{"formula": "PdPtSbPb", "sg": "P3m1", "xc": "DFT (LDA)", "electronic density of states near the Fermi level (within about 0.2 eV) [states/eV per atom]": 0.451, "mean Fermi velocity ⟨v_F⟩ [10⁵ m/s]": 7.578}
{"formula": "manganese arsenide", "sg": "P6_3/mmc", "xc": "WC", "electronic density of states near the Fermi level (within about 0.2 eV) [states/eV per atom]": 0.727, "mean Fermi velocity ⟨v_F⟩ [10⁵ m/s]": 3.307, "spin polarisation in the vicinity of the Fermi level [%]": -16.20, "highest spin magnetic moment among all atomic sites [μ_B]": 2.499, "measured": "ordered moment = 3.3 μB (for Mn, 4 K, neutron diffraction)"}
{"formula": "Sb2SSeTe", "sg": "R3m", "case": "+1.5% biaxial strain in the (0001) plane, other dimensions held", "xc": "PBE+D3(BJ)", "E_strain [meV per atom]": 4.216, "mean in-plane stress (negative in compression) [GPa]": 1.662}
{"formula": "rock-salt potassium fluoride", "xc": "HSE03", "calculated smallest direct gap [eV]": 8.514, "measured": "band gap = 10.8 eV (rock salt, mostly low-temperature values)"}
{"formula": "Na4Rh2HgSi", "sg": "R3m", "xc": "optB88-vdW", "atomic volume [Å³ per atom]": 18}
{"formula": "CaCu5-type lanthanum pentanickel", "xc": "r2SCAN+rVV10", "calculated band gap [eV]": 0.0, "measured": "band gap = 0 eV (a metal, no gap)"}
{"formula": "Sc2PBr", "sg": "P4/mmm", "xc": "PET-MAD-S 1.6 (machine-learned potential)", "remark": "without LO-TO splitting", "ω_max(Γ) [cm⁻¹]": 198}
{"formula": "gamma-Ca2SiO4", "sg": "Pnma", "case": "-1% biaxial strain in the (100) plane", "xc": "rigid-ion Morse (force field)", "atomic volume [Å³ per atom]": 14, "measured": "unstrained Ca2SiO4 (Pnma): volume = 13.72 Å³/atom (diffraction)"}
{"formula": "NiFe", "sg": "P4mm", "case": "-1.5% biaxial strain in the (001) plane, other dimensions held", "xc": "DFT-PBE", "mean nearest-neighbor separation [Å]": 2.467, "shortest Fe–neighbor distance in the first coordination shell [Å]": 2.467, "longest Fe bond length in the first coordination shell [Å]": 2.586}
{"formula": "15R-zinc sulfide", "case": "initially R3m, polymorph 2", "xc": "DFT-PBEsol", "E_f [eV atom⁻¹]": -0.9, "measured": "ZnS (phase not stated): formation enthalpy = -202.9 kJ/mol (298 K)"}
{"formula": "Ba3ZrTi2O9", "sg": "Pmm2", "case": "(001) plane strained biaxially by +1.2%", "xc": "DFT-r2SCAN", "CBM effective mass [m₀]": 0.84}
{"formula": "CaMnSSe", "sg": "Cm", "xc": "DFT-PBEsol", "E_f [eV atom⁻¹]": -1.2}
{"formula": "L12 TaIr3", "xc": "DFT-PBE", "electronic density of states near the Fermi level (within about 0.2 eV) [states/eV per atom]": 0.374, "mean Fermi velocity ⟨v_F⟩ [10⁵ m/s]": 5.957, "direction-averaged Drude plasma frequency [eV]": 5.237, "directionally averaged resistivity–mean free path product [10⁻¹⁶ Ω m²]": 13.52}
{"formula": "W3Mo3Co7", "sg": "R3m", "xc": "BLYP", "calculated band gap [eV]": 0.0}
{"formula": "Al3As2Sb", "sg": "Imm2", "xc": "PET-MAD-S 1.6 (machine-learned potential)", "remark": "without LO-TO splitting", "ω_max(Γ) [cm⁻¹]": 349}
{"formula": "lead titanate", "sg": "Amm2", "case": "in the unit cell of BaTiO3", "xc": "GW (G₀W₀@PBE)", "calculated smallest direct gap [eV]": 4.088}